Compound & Space group & System & Theory & Remark & Volume [Å³/atom] & experiment \\
\hline
LaTiO$_{3}$ & P-3m1, #164 & - & GGA-PBE & - & 13.4 & LaTiO3 (Pm-3m): volume = 12.05 Å³/atom (diffraction) \\
hexagonal La$_{2}$O$_{3}$ & P-3m1, #164 & - & PET-OMAD-S (machine-learned potential) & doubtful: it relaxed to a cell whose proportions differ from the given one's by over 8% & 15.8 & La2O3 (Ia-3): volume = 18.62 Å³/atom (diffraction) \\
Ti & Fm-3m, #225 & - & r²SCAN & - & 17.4 & Ti (P63/mmc): volume = 17.64 Å³/atom (diffraction) \\
InCu$_{7}$O$_{4}$ & P2/m, #10 & at 4 GPa & PW91 & doubtful: it relaxed to a cell whose proportions differ from the given one's by over 8% & 13.3 & - \\
Sr2CaWO6 & Pmmn & - & MACE-MPA-0 (machine-learned potential) & - & 14.9 & Sr2CaWO6 (P21/c): volume = 13.84 Å³/atom (293 K, diffraction) \\
HfO$_{2}$ & Pa-3, #205 & - & PET-MAD-S 1.6+D3(BJ) (machine-learned potential) & - & 11.4 & HfO2 (P21/c): volume = 11.53 Å³/atom (diffraction) \\
ordered Cd$_{0.5}$Zn$_{0.5}$Se$_{0.5}$Te$_{0.5}$ & Pmm2, #25 & - & SevenNet-l3i5+D3(BJ) (machine-learned potential) & - & 28.3 & - \\
GaN & P6$_{3}$/mmc, #194 & at 1.5 GPa & rVV10 & - & 15.2 & GaN (P63mc) at ambient pressure: volume = 11.52 Å³/atom (diffraction) \\
BiPd & Pm-3m & - & PET-MAD-S 1.6 (machine-learned potential) & - & 21.3 & BiPd (P63/mmc): volume = 22.04 Å³/atom (diffraction) \\
NbWGe$_{2}$Si$_{2}$ & Cm, #8 & - & SevenNet-l3i5 (machine-learned potential) & - & 14.9 & - \\
ordered Sn$_{0.75}$Si$_{0.25}$ & P3m1, #156 & - & vdW-DF & - & 34.4 & - \\
C$_{2}$Si$_{3}$ & Imm2, #44 & - & GGA-PBEsol & - & 11.8 & - \\
Ge$_{3}$Si$_{2}$C & P3m1, #156 & +1% biaxial strain in the (11-20) plane & GGA-PBEsol & - & 18.5 & - \\
Sr2SnTiO6 & Pmm2 & - & r²SCAN & - & 12.8 & - \\
Cd$_{2}$HgS$_{3}$ & I-4m2, #119 & +2% biaxial strain in the (001) plane & r²SCAN & - & 25.9 & - \\
antiperovskite Sc3InN & Pm-3m & +1% biaxial strain in the (001) plane & PET-OMat-S (machine-learned potential) & - & 18.2 & unstrained Sc3InN (Pm-3m): volume = 17.60 Å³/atom (diffraction) \\
rutile GeO2 & P42/mnm & +1.5% uniaxial strain along [001] & PET-OMAD-S (machine-learned potential) & - & 9.5 & unstrained GeO2 (P42/mnm): volume = 9.22 Å³/atom (diffraction) \\
VN & P6$_{3}$/mmc, #194 & - & GGA-PBE & - & 8.6 & VN (Fm-3m): volume = 8.82 Å³/atom (293 K, diffraction) \\
ordered Ga$_{0.4}$Al$_{0.6}$Sb & Imm2, #44 & -2.25% biaxial strain in the (100) plane & r²SCAN & - & 28.4 & - \\
Al7P3As2Sb2 & R3m & - & GFN1-xTB (tight binding) & - & 22.4 & - \\
Si2C3 & I-4m2 & +2.4% uniaxial strain along [001] & Tersoff (force field) & - & 9.7 & - \\
Ti$_{2}$Ag & I4/mmm, #139 & - & EAM (force field) & - & 17.9 & - \\
Ta$_{5}$NbN$_{6}$ & Cm, #8 & - & r²SCAN & - & 11.4 & - \\
La$_{2}$FeGaO$_{6}$ & R-3, #148 & - & CHGNet 0.3.0 (machine-learned potential) & not the ground state & 12.3 & - \\